Simulation summary

formula	space group	system	functional	volume [Å³/atom]	lab value
Ca₂Fe₂N₃	#12	-0.8% uniaxial strain along [010]	r2SCAN	12.2	-
TiMn₂Se₆	#164	at 4 GPa	r2SCAN+rVV10	19.6	-
InAl2Sb3	Imm2	-	MACE-MPA-0 (machine-learned potential)	31.8	-
Nb₅Ir	#65	-	MACE-MPA-0 (machine-learned potential)	17.4	-
Sc4Ag2CuAl	R-3m	-	HSE03	19.5	-
B2 NiTi	-	at 16 GPa	HSE06	12.2	NiTi (P21/m) at ambient pressure: volume 13.69 Å³/atom (diffraction)
Ta₄GaB	#124	-	LDA	14.7	-
Co2Cu2Ni	P1	-	r2SCAN	11.1	-